HfRuIrSi2 (space group I-4m2); GGA-PBEsol; frequency of the lowest Γ-point optical mode (negative values denote imaginary frequencies): 73.72 cm⁻¹
Zr6CoIn2 (space group P-62m); r²SCAN; average volume per atom: 21.5 Å³ per atom
Y2NiMg (space group P4/mmm); MACE-MPA-0 (machine-learned potential); Hill shear modulus: 25.21 GPa; modulus of elasticity (Hill average): 64.90 GPa; c11: 90.05 GPa; c12: 34.67 GPa; c13: 39.03 GPa; c33: 59.36 GPa
Zn3STe2 (space group P-3m1); r²SCAN; theoretical density: 6.378 g/cc; mean nearest-neighbour (NN) spacing: 2.719 Å; a: 3.874 Å; c: 9.683 Å; average distance from the Zn site to its 6 nearest neighbors: 2.762 Å
PtLiAgSb (space group F-43m); r²SCAN; theoretical density: 10.46 g/cc; mean nearest-neighbour (NN) spacing: 2.813 Å; a: 6.497 Å; average distance from the Li site to its 8 nearest neighbors: 2.813 Å
Cs2P2S5O (space group Imm2); HSE; calculated band gap: 3.74 eV
Ca2Co3Au (space group R-3m); r²SCAN; calculated band gap: 0.00 eV
BeInAlSe4 (space group I-4); mBJ; calculated Eg^dir: 2.481 eV
γ-H4NBr, -0.75% uniaxial strain along [100]; rVV10; frequency of the lowest Γ-point optical mode (negative values denote imaginary frequencies): 74.67 cm⁻¹
CsLaSeTe (space group R3m); r²SCAN; calculated band gap: 2.07 eV
Pb2HgSeTe2 (space group P1); MACE-MPA-0 (machine-learned potential); Hill shear modulus: 11.70 GPa; modulus of elasticity (Hill average): 29.95 GPa; Poisson's ratio νH in the Hill approximation: 0.280; aggregate compressional wave velocity VP: 2.208 km/s; vt (polycrystal): 1.222 km/s; ΘD (elastic): 125.7 K
Sn2GeSi2C (space group Cm); GGA-PBEsol; max. Γ phonon freq. (computed cell): 783.3 cm⁻¹; ΔH_mix relative to Ge3Si2C (Imm2) and Sn3Si2C (Imm2): 84.23 meV per atom
Sc2HfO5 (space group C2/c), on the lattice of Lu2HfO5; r²SCAN; static relative permittivity: 27.8
gallium orthoniobate (space group C2/m), +4.5% biaxial strain in the (010) plane; PET-MAD-S 1.6 (machine-learned potential) (remark: without LO-TO splitting); highest Γ-point phonon frequency: 842 cm⁻¹
H5NBr2 (space group Imm2), at 6 GPa; LDA; average volume per atom: 12.0 Å³ per atom
NaSnAs (space group R3m); MACE-MPA-0 (machine-learned potential); average volume per atom: 27.3 Å³ per atom
InAl2P2Sb (space group Imm2); MN15-L; conduction-band effective mass: 0.33 mₑ
In4P2NSb (space group P3m1); GGA-PBEsol; frequency of the lowest Γ-point optical mode (negative values denote imaginary frequencies): 28.44 cm⁻¹
WNbAl10 (space group P312); GGA-PBEsol (remark: without LO-TO splitting); highest Γ-point phonon frequency: 394 cm⁻¹
GeSi11 (space group Pmm2); GFN1-xTB (tight binding); conduction-band effective mass: 0.37 mₑ
Ti2CuGe (space group P4/mmm), -1% biaxial strain in the (001) plane; optB88-vdW; density of states within about 0.2 eV of the Fermi energy: 1.004 states/eV per atom; mean Fermi speed: 2.626 10⁵ m/s; strain energy per atom: 1.042 meV per atom; direction-averaged in-plane stress σip (positive for tension): -1.031 GPa
In2CO (space group R-3m); MACE-MPA-0 (machine-learned potential) (remark: without LO-TO splitting); highest Γ-point phonon frequency: 500 cm⁻¹
MgZn3O4 (space group P-43m), at 6 GPa; PBEsol+D3(BJ); calculated band gap: 1.34 eV [experiment: MgZn3O4 (alloy, P63mc): band gap = 3.83 eV (film, optical absorption)]
quaternary Heusler MnCoNiAl; HSE; magnetic moment per atom: 1.30 μ_B/atom [experiment: MnCoNiAl (alloy, Pm-3m): saturation moment per atom = 1.175 μB (5 K, magnetisation isotherm to 50 kOe)]
t-hafnium(IV) oxide, +5.4% shear strain between [001] and [110]; r²SCAN; strain energy per atom: 1.925 meV per atom; shear component of the stress tensor: 1.055 GPa
MgLu2Ag (space group Fm-3m); r²SCAN+SOC; average volume per atom: 23.6 Å³ per atom
W2O2I3Br5 (space group P1); r²SCAN+rVV10 (remark: doubtful); harmonic mean of the directional hole effective masses: 0.817 mₑ
HfNb2TaC4 (space group Pmmm); r²SCAN; density of states within about 0.2 eV of the Fermi energy: 0.335 states/eV per atom
cadmium diphosphide (space group Pna2_1); optB86b-vdW (remark: doubtful: it includes the strain energy of another functional's geometry); E_f: -0.09 eV atom⁻¹
BaSi2 (space group P63/mmc), on the lattice of SrSi2; r²SCAN; phonon-limited basal-plane resistivity at 300 K: 23.03 micro-ohm cm; ρph(300 K) along c: 33.71 micro-ohm cm; electron-phonon coupling strength λ: 0.371; mean free path le of conduction electrons at 300 K: 8.971 nm
MgZnO2 (space group C2/m), at 5 GPa; r²SCAN; longest Zn–neighbour distance in the first coordination sphere: 2.120 Å; volumetric change: -2.563 %
SrMgTaPt2 (space group I-4m2); BEEF-vdW; E_f: -0.54 eV atom⁻¹